Calculated properties

DFT (LDA) predicts that monoclinic GaCu2ScO4 in No. 12 has a volume of 11.5 Å³ per atom.
r2SCAN+D3(BJ) predicts that InGaSSe in R3m (-3% uniaxial strain along [11-20]) has a volume of 25.0 Å³ per atom.
PET-OMAD-S (machine-learned potential) predicts that rhombohedral Pb2CGe in No. 160 has a volume of 24.6 Å³ per atom.
DFT (LDA) gives trigonal Pb2Pt in No. 164 a volume of 25.0 Å³ per atom.
rigid-ion Morse (force field) predicts that tetragonal ordered BaZr0.5Ti0.5O3 in No. 123 (+1.2% uniaxial strain along [110]) has a volume of 13.9 Å³ per atom.
Stillinger-Weber (force field) predicts that rhombohedral ordered ZnSe0.5Te0.5 in No. 160 has a volume of 25.6 Å³ per atom.
When unstrained NiSi (Pnma) is measured, the volume is 12.10 Å³/atom (diffraction). DFT-PBE predicts that NiSi in Pmmn (-0.75% biaxial strain in the (001) plane) has a volume of 11.6 Å³ per atom.
DFT-r2SCAN predicts that tetragonal Ti2CO2 in No. 119 has a volume of 12.8 Å³ per atom.
DFT-PBEsol gives zeta-Fe2N-type ditungsten carbide (+1.6% uniaxial strain along [001]) a volume of 12.4 Å³ per atom.
In the lab, unstrained AlN (P63mc) shows a volume of 10.43 Å³/atom (diffraction). CHGNet 0.3.0 (machine-learned potential) predicts that B1 aluminum nitride (-1.5% biaxial strain in the (110) plane) has a volume of 8.2 Å³ per atom.
DFT-PBE gives monoclinic MoZrS5 in No. 6 (remark: doubtful: the cell's symmetry or starting geometry may have kept it from a lower structure) a volume of 24.4 Å³ per atom.
DFT-r2SCAN predicts that SnGe3 in P63mc has a volume of 25.8 Å³ per atom.
DFT-PBEsol gives monoclinic Mg3SiGe2N6 in No. 12 a volume of 9.1 Å³ per atom.
PET-OMat-S+D3(BJ) (machine-learned potential) predicts that rhombohedral BiSbSe2Te in No. 160 has a volume of 29.2 Å³ per atom.
DFT-PBEsol predicts that tetragonal lutetium niobate (LuNbO4) in No. 115 (at 10 GPa) has a volume of 10.3 Å³ per atom.
r2SCAN+D3(BJ) predicts that trigonal Al3B3N4As2 in No. 156 has a volume of 13.0 Å³ per atom.
DFT-PBEsol gives HfTiO4 in Pc a volume of 10.7 Å³ per atom.
DFT-PBEsol predicts that NbSiC2 in P-4m2 has a volume of 12.2 Å³ per atom.
Measurements on unstrained In2Na2GeS6 (Cc) find a volume of 25.07 Å³/atom (293 K, diffraction). DFT-PBE gives monoclinic In2Na2GeS6 in No. 9 (+1.5% uniaxial strain along [100]) a volume of 26.7 Å³ per atom.
PET-OMAD-S (machine-learned potential) gives tetragonal ZrSi5N8 in No. 82 (-1.6% uniaxial strain along [100]) a volume of 10.5 Å³ per atom.
Experimentally, NiK2As2 (Cmcm) has a volume of 26.32 Å³/atom (diffraction). DFT (LDA) predicts that orthorhombic NiK2As2 in No. 63 has a volume of 23.6 Å³ per atom.
CHGNet 0.3.0 (machine-learned potential) gives trigonal Zn5MgSe6 in No. 156 (-0.8% biaxial strain in the (10-10) plane) a volume of 24.0 Å³ per atom.
rev-vdW-DF2 gives trigonal GaB5N3P3 in No. 156 a volume of 9.9 Å³ per atom.
MACE-MPA-0 (machine-learned potential) gives tetragonal ordered Hf0.25Zr0.5Ti0.25O2 in No. 82 a volume of 11.4 Å³ per atom.
Experiment gives unstrained ZrSiO4 (I41/amd) a volume of 10.95 Å³/atom (diffraction). DFT-PBEsol gives cubic zirconium silicate (ZrSiO4) in No. 216 (-1.5% biaxial strain in the (110) plane) a volume of 23.1 Å³ per atom.
Experimentally, unstrained CrN (Fm-3m) has a volume of 8.92 Å³/atom (diffraction). SevenNet-l3i5 (machine-learned potential) gives CrN in I4/mmm (-2.4% uniaxial strain along [110]) a volume of 9.0 Å³ per atom.
DFT-PBE gives monoclinic GeSi2N4 in No. 9 (-1% biaxial strain in the (001) plane) a volume of 10.2 Å³ per atom.
PET-OMAD-S (machine-learned potential) predicts that orthorhombic PtPdSi2 in No. 31 has a volume of 14.7 Å³ per atom.
rigid-ion Morse (force field) predicts that monoclinic ordered Mg0.25Zn0.75O in No. 8 (Cm order with 46% unlike pairs) has a volume of 11.7 Å³ per atom.
Experiment gives unstrained ZnS (16-layer polytype, P63mc) a volume of 19.78 Å³/atom (diffraction). DFT-PBEsol predicts that hexagonal zinc sulfide (ZnS) in No. 186 (-0.8% biaxial strain in the (11-20) plane) has a volume of 19.1 Å³ per atom.
PET-MAD-S 1.6 (machine-learned potential) predicts that monoclinic Re2N3F3 in No. 5 (+0.75% uniaxial strain along [001]) has a volume of 12.7 Å³ per atom.
rigid-ion Morse (force field) predicts that tetragonal ordered Sn0.5Ge0.5O2 in No. 113 has a volume of 10.6 Å³ per atom.